Calculated properties

Calculations on NaBiF4 [P4/mmm] with DD-r²SCANH with spin-orbit coupling yield a calculated electronic band gap of 6.5 eV. With r2SCAN, we obtain for W2CoB2 [Immm] a calculated electronic band gap of 0.0 eV. With HSE06, we obtain for K2Sn2O3 [I213] a calculated electronic band gap of 1.9 eV. Calculations on marcasite-type RuAs2 [Pnnm] with HSE06 yield a calculated electronic band gap of 1.0 eV. In experiments on it, the band gap is 0.8 eV (powder, 300 K, optical reflectance). Calculations on HfZrBr4Cl4 [P2/c] with HSE06 yield a calculated electronic band gap of 3.8 eV. Calculations on Sr$_{2}$AuO$_{2}$I [R$\bar{3}$m, no. 166] with DD-r²SCANH with spin-orbit coupling yield a calculated electronic band gap of 4.1 eV. With r2SCAN, we obtain for Li$_{2}$Al$_{3}$SbO$_{8}$ [R$\bar{3}$m, no. 166] a calculated electronic band gap of 4.3 eV. With HSE06, we obtain for Zn3Te2Se [P3m1] a calculated electronic band gap of 1.6 eV. Calculations on NiPt2Zn3Sb3 [P3m1] with PBE yield a calculated electronic band gap of 0.0 eV. Calculations on YTeSe$_{4}$ [Cmc2$_{1}$, no. 36] with optB86b-vdW yield a calculated electronic band gap of 0.0 eV. With HSE06, we obtain for CuPN$_{2}$ [I$\bar{4}$2d, no. 122] a calculated electronic band gap of 3.3 eV. Calculations on spinel CdSc$_{2}$Se$_{4}$ with HSE06+D3 yield a calculated electronic band gap of 1.3 eV. With PBEsol, we obtain for ThRhC$_{2}$ [Amm2, no. 38] a calculated electronic band gap of 0.0 eV. With an optimally tuned hybrid with spin-orbit coupling, we obtain for Na$_{3}$MoO$_{4}$Br [P4/nmm, no. 129] a calculated electronic band gap of 8.1 eV. Calculations on BiPO$_{4}$ [Cmcm, no. 63] with r2SCAN yield a calculated electronic band gap of 2.7 eV. When BiPO4 (phase not stated) is measured, the optical gap is 4.2 eV (Tauc-type extrapolation, hydrothermal powder, UV-Vis diffuse reflectance). Calculations on NdB3O6 [C2/c] with HSE06 (remark: 4f levels left out) yield a calculated electronic band gap of 7.4 eV.